{"formula": "hexagonal AsBa3Bi", "sg": "No. 194", "xc": "PET-OMat-S (machine-learned potential)", "remark": "doubtful: it relaxed to a cell whose proportions differ from the given one's by over 8%", "mean atomic volume [Å^3/atom]": 42.9}
{"formula": "2H-silicon carbide", "sg": "No. 186", "case": "biaxial ε∥ = +0.75%, (0001) plane", "xc": "r2SCAN", "mean atomic volume [Å^3/atom]": 10.5, "experiment": "unstrained SiC (P63mc): volume = 10.34 Å³/atom (diffraction)"}
{"formula": "monoclinic SSe2Sn6Te3", "sg": "No. 12", "case": "biaxial ε∥ = +2%, (001) plane", "xc": "HSE06", "calculated VBM–CBM gap [eV]": 0.00}
{"formula": "monoclinic Li2IrO3 (lithium iridate)", "sg": "No. 12", "case": "uniaxial strain ∥ [001]: +3%, transverse dimensions constant", "xc": "HSE06@PBE", "maximum local spin moment [Bohr magnetons]": 0.559, "experiment": "Li2IrO3 (Fddd): ordered moment = 0.47 μB (for Ir, for a moment that rotates on an ellipse, at 5.6 K, by neutron diffraction, on a powder)"}
{"formula": "tetragonal CdClI2Mg2P", "sg": "No. 123", "case": "uniaxial strain ∥ [001]: +2%, transverse dimensions constant", "xc": "PET-OMAD-S (machine-learned potential)", "E_strain [meV/atom]": 3.064, "longitudinal stress in uniaxial tension (+) or compression (−) [GPa]": 1.788}
{"formula": "trigonal Al4SSe2Te", "sg": "No. 156", "case": "biaxial ε∥ = +1.5%, (0001) plane", "xc": "PBE+D2", "E_strain [meV/atom]": 3.910, "mean in-plane stress (negative in compression) [GPa]": 1.620}
{"formula": "cubic SrZrO3", "sg": "Pm-3m", "xc": "TPSS", "remark": "doubtful", "hole eff. mass (directional harmonic avg.) [m_0]": 1.252}
{"formula": "orthorhombic CuS (copper(II) sulfide)", "sg": "No. 59", "xc": "rVV10", "density of states N(E) averaged over approximately EF ± 0.2 eV [states/eV per atom]": 0.592, "mean Fermi speed [10⁵ m/s]": 4.198}